Computed values

formula; symmetry; lab value; theory; result
CrTe3; P21/c, #14; CrTe3 (P21/c): band gap = 0.9 eV (monolayer, film, approximate, MBE-grown); DFT (r2SCAN); theoretical smallest valence-to-conduction band separation at the same k-point 0.73 eV
Al4MgO7; C2/c, #15; -; hybrid DFT (HSE06); theoretical smallest valence-to-conduction band separation at the same k-point 6.17 eV
AlSiCN; Pmm2, #25; -; hybrid DFT (HSE06); theoretical smallest valence-to-conduction band separation at the same k-point 1.99 eV
Ga2CaO4; C2, #5; -; hybrid DFT (HSE06); theoretical smallest valence-to-conduction band separation at the same k-point 4.56 eV
Cd5TeSe4; I-4; CdSe0.8Te0.2 (alloy, P63mc): band gap = 1.56 eV (film, optical absorption); hybrid DFT (HSE06); theoretical smallest valence-to-conduction band separation at the same k-point 1.45 eV
Mg3SeS2; Cc, #9; -; hybrid DFT (HSE06); theoretical smallest valence-to-conduction band separation at the same k-point 4.08 eV
chalcopyrite MgSiP2; -; band gap = 2.34 eV (chalcopyrite, UV-vis-NIR transmittance); hybrid DFT (HSE06); theoretical smallest valence-to-conduction band separation at the same k-point 1.96 eV
Na7O2Cl3; I4/mmm, #139; -; hybrid DFT (HSE06); theoretical smallest valence-to-conduction band separation at the same k-point 3.57 eV
quartz-type BPO4; -; -; hybrid DFT (HSE06); theoretical smallest valence-to-conduction band separation at the same k-point 9.57 eV
KPF6; R-3, #148; -; hybrid DFT (HSE06); theoretical smallest valence-to-conduction band separation at the same k-point 10.07 eV
BiCaLi; F-43m, #216; -; hybrid DFT (HSE06); "theoretical smallest valence-to-conduction band separation at the same k-point 1.94 eV; theoretical energy gap including spin-orbit interaction 1.43 eV"
TiGeO4; P-421m, #113; -; hybrid DFT (HSE06); theoretical smallest valence-to-conduction band separation at the same k-point 3.26 eV
tetragonal gamma-AlLiO2; -; -; hybrid DFT (HSE06); theoretical smallest valence-to-conduction band separation at the same k-point 6.55 eV
trirutile Ta2NiO6; -; -; hybrid DFT (HSE06); "theoretical smallest valence-to-conduction band separation at the same k-point 4.52 eV; density ρ 8.43 g/cm^3; energy relative to competing phases -35 meV atom⁻¹"
Ga2CoO4; Fd-3m, #227; -; hybrid DFT (HSE06); "theoretical smallest valence-to-conduction band separation at the same k-point 3.75 eV; density ρ 5.99 g/cm^3; energy relative to competing phases -46 meV atom⁻¹"
arsenopyrite-type RuSbTe; P21/c, #14; band gap = 0.5 eV (thermal gap, from data above 500 K, resistivity vs temperature); r2SCAN+rVV10; theoretical smallest valence-to-conduction band separation at the same k-point 0.88 eV
alpha-Al2O3; -; band gap = 8.8 eV; hybrid DFT (HSE06); theoretical smallest valence-to-conduction band separation at the same k-point 8.14 eV
InAgBa2O4; P4/mmm, #123; -; hybrid DFT (HSE06); theoretical smallest valence-to-conduction band separation at the same k-point 3.20 eV
InZnAgTe3; C222, #21; -; hybrid DFT (HSE06); theoretical smallest valence-to-conduction band separation at the same k-point 0.98 eV
CaNaBr3; R-3, #148; -; hybrid DFT (HSE06); theoretical smallest valence-to-conduction band separation at the same k-point 5.79 eV
IrKS2; R-3m, #166; -; hybrid DFT (HSE06); theoretical smallest valence-to-conduction band separation at the same k-point 2.50 eV
AgMg2AlSe4; I-42m; -; hybrid DFT (HSE06); "theoretical smallest valence-to-conduction band separation at the same k-point 2.91 eV; theoretical energy gap including spin-orbit interaction 2.84 eV"
Rb3NaRu2O8; P-3m1; -; hybrid DFT (HSE06); theoretical smallest valence-to-conduction band separation at the same k-point 2.63 eV
pyrochlore Sn2Lu2O7; -; -; hybrid DFT (HSE06); theoretical smallest valence-to-conduction band separation at the same k-point 4.42 eV